DFT results

monoclinic ordered Ga0.5Al0.5N (Cm, #8) by MACE-MPA-0 (machine-learned potential) => atomic volume 11.2 Å³/atom
α-diiron trioxide (R-3c, #167), external pressure of 2.5 GPa by r2SCAN (remark: doubtful: the run may have ended in a false, metastable or unconverged electronic or spin state) => atomic volume 8.6 Å³/atom [lab value: Fe2O3 (R-3c) at ambient pressure: volume 10.09 Å³/atom (diffraction)]